Computed values

Q: What does r²SCAN give for ZnGeN2 (R-3m)?
A: The D<sub>calc</sub> is 7.236 g/cm³, the mean nearest-neighbour distance is 2.078 Å, the lattice parameter a is 2.957 Å, the lattice constant c is 15.09 Å and the average distance from the Ge site to its 6 nearest neighbors is 2.031 Å.

Task: estimate the PET-OMat-S (machine-learned potential) result for Cu3Au-type MnPt<sub>3</sub> ((110) plane strained biaxially by -0.8%).
Answer: V/N 15 Å^3/atom
As measured, unstrained MnPt3 (Pm-3m) has a volume of 14.83 Å³/atom (diffraction).

Q: What does GGA-PBEsol give for Zn<sub>6</sub>S<sub>2</sub>Te<sub>3</sub>Se (P1)?
A: The B<sub>0</sub> is 60 GPa.

Task: estimate the r²SCAN50 result for Mg<sub>3</sub>CdTeS<sub>3</sub> (R3m) (uniaxial strain ε = +1% along [11-20]).
Answer: calculated band gap 4.8 eV